Simulation summary

Task: estimate the LDA result for KYSe2 [R-3m] (on the lattice of KYS2).
Answer: orientationally averaged effective hole mass (harmonic average) 0.358 m₀

Task: estimate the PBEsol result for zinc-blende GaP.
Answer: orientationally averaged effective hole mass (harmonic average) 0.206 m₀, isotropic shear modulus μ (Hill approximation) 53.01 GPa, Hill-averaged Young's modulus 131.6 GPa, elastic stiffness constant C11 134.2 GPa and elastic stiffness constant C12 59.99 GPa
Experiment gives it a hole mass of 0.5 m_e (zincblende, 300 K), a shear modulus of 56.5 GPa, a Young's modulus of 142 GPa, a C11 of 143.9 GPa (zinc blende) and a C12 of 62 GPa.

Task: estimate the PBEsol+D3(BJ) result for sphalerite (ZnS).
Answer: orientationally averaged effective hole mass (harmonic average) 0.342 m₀
In the lab, ZnS (F-43m) shows a hole mass of 0.59 m_e (zincblende, 300 K).

Task: estimate the PBEsol result for Ba2ClF3 [Pn-3m] (remark: doubtful).
Answer: orientationally averaged effective hole mass (harmonic average) 2.309 m₀

Task: estimate the r2SCAN result for BN [F-43m].
Answer: orientationally averaged effective hole mass (harmonic average) 0.503 m₀

Task: estimate the PBE result for CdZnS2 [P-4m2].
Answer: orientationally averaged effective hole mass (harmonic average) 0.337 m₀

Task: estimate the PW91 result for ZrSiC2 [P3m1] (uniaxial [11-20] strain of +1.2%) (remark: doubtful).
Answer: orientationally averaged effective hole mass (harmonic average) 0.311 m₀

Task: estimate the optB88-vdW result for cubic BaCl2.
Answer: orientationally averaged effective hole mass (harmonic average) 1.186 m₀

Task: estimate the WC result for HgBe2S3 [P3m1].
Answer: orientationally averaged effective hole mass (harmonic average) 0.522 m₀

Q: What does PBEsol give for ordered Ga0.75Al0.25P [I-42m] (fixed Ga3AlAs4 cell)?
A: The orientationally averaged effective hole mass (harmonic average) is 0.183 m₀.

Q: What does r²SCAN+SOC give for ordered Sc0.5Ga0.5N [P3m1]?
A: The orientationally averaged effective hole mass (harmonic average) is 2.300 m₀.

Task: estimate the LDA result for ordered Cd0.5Zn0.5S0.5Se0.5 [R3m].
Answer: orientationally averaged effective hole mass (harmonic average) 0.217 m₀

Q: What does LDA give for Li4Cl3F [Pm-3m]?
A: The orientationally averaged effective hole mass (harmonic average) is 1.396 m₀.

Q: What does PBEsol give for GeC [R-3m] (uniaxial [1-100] strain of +3%)?
A: The orientationally averaged effective hole mass (harmonic average) is 0.294 m₀, the E_strained − E_unstrained is 11.40 meV/atom and the σ_uniaxial (tensile > 0) is 10.28 GPa.

Q: What does PBE give for rhombohedral Al4C3 (at a pressure of 20 GPa)?
A: The orientationally averaged effective hole mass (harmonic average) is 0.803 m₀.

Task: estimate the rSCAN result for CuAu-ordered In0.5Ga0.5P [P-4m2] (-1% (001) biaxial strain).
Answer: orientationally averaged effective hole mass (harmonic average) 0.200 m₀, E_strained − E_unstrained 1.745 meV/atom and ⟨σ_∥⟩ (tension positive) -1.238 GPa